Simulation summary

[MACE-MPA-0 (machine-learned potential)] rhombohedral Fe-Ni compound FeNi (space group R-3m): volume = 11.4 Å³ per atom [observed: FeNi (P4/mmm): volume = 11.49 Å³/atom (diffraction)]
[PET-OMat-S (machine-learned potential)] rhombohedral Cu2Pb3Se3Te2 (space group R-3m): volume = 25.7 Å³ per atom
[HSE06+D3(BJ)] triclinic C14H4F6N4 (space group P-1): volume = 11.2 Å³ per atom [observed: volume = 11.05 Å³/atom (100 K, diffraction)]
[DFT-LDA] MgCdS2 (space group P3m1), -1% biaxial strain in the (10-10) plane: volume = 22.7 Å³ per atom
[r²SCAN] trigonal Ga2Al4N5As (space group P3m1): volume = 12.3 Å³ per atom
[GGA-PBEsol] trigonal Sn-Pb compound Sn4Pb (space group P-3m1): volume = 27.2 Å³ per atom
[r²SCAN] orthorhombic manganese cobalt silicide (Mn2CoSi3) (space group Cmmm), +4.5% uniaxial strain along [100]: volume = 13.7 Å³ per atom
[r2SCAN+rVV10] Ge6SnSe8 (space group R-3): volume = 25.9 Å³ per atom
[rev-vdW-DF2] orthorhombic I3F (space group Cmc2_1): volume = 35.4 Å³ per atom
[HSE] orthorhombic La-Ir-Rh-Pt compound LaIrRhPt3 (space group Imma): volume = 18.0 Å³ per atom
[PET-MAD-S 1.6+D3(BJ) (machine-learned potential)] triclinic C6H5IN2 (space group P-1): volume = 12.9 Å³ per atom
[HSE] rhombohedral TlInMnSnI6 (space group R3): volume = 41.6 Å³ per atom
[r²SCAN] orthorhombic CoPd2Ni3GeSi5 (space group Pmm2): volume = 12.5 Å³ per atom
[GGA-PBEsol] tetragonal Ca-Pt-Au compound CaPt2Au4 (space group I4/mmm), -1.2% uniaxial strain along [110]: volume = 18.0 Å³ per atom
[SOGGA] monoclinic Al5N3As2 (space group Cm): volume = 14.2 Å³ per atom
[PET-OMat-S (machine-learned potential)] Co2FeAl (space group Fm-3m), +0.8% biaxial strain in the (110) plane: volume = 11.6 Å³ per atom
[GGA-PBEsol] tetragonal K2SnBrI3 (space group I4mm): volume = 45.9 Å³ per atom
[r²SCAN] monoclinic Pb2Ag2Bi2Se3S3 (space group Pm): volume = 26.4 Å³ per atom
[MACE-MPA-0+D3(BJ) (machine-learned potential)] TeBiCl (space group P3m1): volume = 32.9 Å³ per atom
[DFT-LDA] monoclinic C16H6Cl2N4 (space group P2_1/c), at 2 GPa: volume = 9.4 Å³ per atom [observed: C16H6Cl2N4 (P21/c) at ambient pressure: volume = 11.69 Å³/atom (296 K, diffraction)]
[SevenNet-l3i5 (machine-learned potential)] IrPtNi3Al5 (space group P4mm), +2.4% biaxial strain in the (001) plane: volume = 13.1 Å³ per atom
[r2SCAN+D3(BJ)] monoclinic ruthenium tetraoxide (space group C2/c): volume = 14.5 Å³ per atom
[EAM (force field)] tetragonal Co-Cu-Au-Ni compound CoCuAuNi2 (space group P4mm), -1.6% biaxial strain in the (001) plane: volume = 12.4 Å³ per atom
[EAM (force field)] cubic Mo-Al compound Mo7Al (space group Fm-3m): volume = 17.4 Å³ per atom